r2SCAN with the coupling to phonons predicts that CaHfPt2As2 [P6_3/mmc] has a linear specific heat coefficient at the r2SCAN level of 7.52 mJ/(mol K²).

GGA-PBEsol gives BaMgGa [P4/nmm] a ΔEf of -0.3 eV per atom.

GGA-PBE predicts that TaSi2 [I4/mmm] has a cell volume per atom of 15 Å³/atom. Experiment gives TaSi2 (P6422) a volume of 14.47 Å³/atom (diffraction).

r2SCAN+rVV10 gives Li2CuAl [P6_3/mmc] a total magnetic moment per atom of 0.0 μ_B/atom.

r²SCAN gives Li2CdZnF6 [R3] a computed band gap of 4.7 eV.

r2SCAN+rVV10 gives RbIBrCl [Pnma] a total magnetic moment per atom of 0.0 μ_B/atom.

r²SCAN gives MgCd2As2 [P-3m1] a ΔEf of -0.3 eV per atom.

HSE predicts that beta-PbTeO3 has a computed band gap of 3.8 eV.

an optimally tuned hybrid with spin-orbit coupling predicts that Cs2HfCl6 [Fm-3m] has a computed band gap of 7.4 eV. Experiment gives it an optical gap of 5.6 eV (powder, photoluminescence excitation maximum of the intrinsic 375 nm emission).

r2SCAN+rVV10 predicts that BaGeO3 [P212121] has a total magnetic moment per atom of 0.0 μ_B/atom.

r²SCAN predicts that RbLa2CuTeS3 [Cmcm] has a cell volume per atom of 29 Å³/atom.

PBEsol, at 300 K with vibrations gives LaB2C4 [Pmma] an atomic volume at room temperature with phonon contributions (PBEsol) of 11.35 Å³/atom.